Computed values

DFT (LDA) gives CaTiF6 [Fm-3m] a formation energy of -3.85 eV atom⁻¹.
vdW-DF3-opt2 gives lead(IV) sulfide [P42/mnm] a theoretical Eg of 0.00 eV.
DFT (LDA) predicts that Ba3MgO [Pm-3m] ((001) plane strained biaxially by +1%) (remark: without LO-TO splitting) has a highest-frequency Γ mode without LO–TO splitting of 182 cm^-1.
DFT-PBEsol predicts that ZnCdSn2O6 [R3] (remark: without LO-TO splitting) has a highest-frequency Γ mode without LO–TO splitting of 673 cm^-1.
SevenNet-0 (machine-learned potential) predicts that Ga2Al3 [R-3m] has a volume of 17.2 A^3/atom.
DFT-HSE06 gives CdZn4Se3Te2 [R3m] (remark: doubtful: it includes the strain energy of another functional's geometry) a formation energy of -0.70 eV atom⁻¹.
GAM predicts that AlSF [P4/nmm] has a volume of 14.8 A^3/atom.
DFT-r2SCAN predicts that MgAg2GeSe4 [I-4] has a mass density of 5.049 g cm⁻³, a mean distance to the closest neighbouring atom of 2.473 Å, an a of 6.027 Å, a unit-cell parameter c of 11.38 Å and a mean distance d_avg of the 2 nearest atoms from the Se site of 2.475 Å.
In the lab, Pt3Zn (Pm-3m) shows a volume of 14.75 Å³/atom (diffraction). PET-OMat-S (machine-learned potential) predicts that Pt3Zn [I4/mmm] has a volume of 15.2 A^3/atom.
r2SCAN+D3(BJ) predicts that sodium zirconate [C2/c] has a theoretical Eg of 4.41 eV.
PBEsol+D3(BJ) predicts that dipotassium oxide [P42/mnm] has an electron effective mass m* of 0.38 mₑ.
DFT-PBEsol gives TcAgF6 [R-3] a lowest optical-branch frequency at the BZ center (negative for an imaginary mode) of 78.59 cm^-1.
BEEF-vdW predicts that Ru2NiAl2 [I4mm] has a N(E) within ~0.4 eV of EF of 1.124 states/eV per atom.
DFT-HSE06 gives BeZnSnPbAs4 [I-4] a theoretical Eg of 0.43 eV.
MACE-MPA-0 (machine-learned potential) gives tetragonal VIr (+1% biaxial (100) strain at constant perpendicular cell length) an energy relative to the unstrained structure of 5.205 meV per atom and a mean in-plane stress σ∥ (positive = tensile) of 5.826 GPa.
HSEsol+SOC predicts that La2GaSi2Ge [P-6m2] (on the lattice of La2GaAl2Ge) has a theoretical Eg of 0.00 eV.
DFT-HSE06 predicts that Mo3As [Pm-3n] has a volume of 14.8 A^3/atom.
DFT-PBEsol gives InAl3P2Sb2 [R3m] a lowest optical-branch frequency at the BZ center (negative for an imaginary mode) of 40.21 cm^-1.
HSEsol predicts that Ag3As11 [Cm] has a theoretical lowest direct bandgap of 1.151 eV and a direction-averaged hole mass mh (harmonic mean) of 0.365 mₑ.
MACE-MPA-0 (machine-learned potential) gives MnNiCu2 [I-4m2] a Hill-averaged shear modulus GH of 63.41 GPa, an E_Hill of 165.9 GPa, an elastic stiffness coefficient c11 of 183.0 GPa, an elastic stiffness coefficient c12 of 118.2 GPa, an elastic stiffness coefficient c13 of 124.0 GPa and an elastic stiffness coefficient c33 of 200.2 GPa.
PET-OMAD-S (machine-learned potential) predicts that W6PtAg [Pm-3] has a polycrystalline longitudinal elastic wave velocity vl of 4.582 km/s, an isotropic aggregate VS of 2.067 km/s and a Debye temperature ΘD from the average sound velocity of 277.8 K.
MACE-MPA-0 (machine-learned potential) predicts that Pb2ZnSnSe4 [P2/m] has a bulk modulus B0 of 51 GPa.
DFT-HSE06 gives Cu4TiTe4 [I-42m] (at 8 GPa) a theoretical Eg of 1.46 eV.
DFT-PBEsol predicts that SrCa2SSe2 [Immm] ((001) plane strained biaxially by -1.2%) has a static dielectric constant κ of 11.8.